Computed values

Formula; Space group; Functional; Result; measured
La12Ir6In; Im-3; DFT (r2SCAN); states at the Fermi level 0.77 per eV per atom; -
SnPO₃F; P2₁/c, #14; r²SCAN + spin-orbit coupling; r2SCAN gap with the coupling 3.72 eV; -
NaBaZr₂F₁₁; I4₁/a, #88; DFT (r2SCAN); volume 13.3 Å³/atom; volume = 13.30 Å³/atom (293 K, diffraction)
Bi₂AuF₁₂; P1̄, #2; r²SCAN+rVV10 shifted to the HSE06 gap; "refractive index at long wavelengths 1.81; electronic permittivity 3.27; refractive index at 589 nm 2.03; birefringence at long wavelengths 0.124; birefringence at 589 nm 0.298; onset of direct absorption at 1 per μm 2.25 eV"; -
MnNiSi; P2₁/m, #11; DFT (r2SCAN); "states at the Fermi level per eV per atom of its element (Mn 3d) 0.33; states at the Fermi level per eV per atom of its element (Ni 3d) 0.19; states at the Fermi level per eV per atom of its element (Si 3p) 0.15"; -
CuP4N7; Pmn21; DFT (r2SCAN); distance to the next valence band 0.00 eV; -
Nb2Ni3Si; P63/mmc; DFT (r2SCAN); "interband ε2 (0.5 eV) 66; interband ε2 (0.75 eV) 46; interband ε2 (1 eV) 52; interband ε2 (1.25 eV) 45; interband ε2 (1.5 eV) 38; interband ε2 (2 eV) 26"; -
Au₂O₂(SO₄); Pc, #7; DFT (r2SCAN); "mean Bader charge (Au) 1.28 e; mean Bader charge (S) 4.06 e; mean Bader charge (O) -1.10 e"; -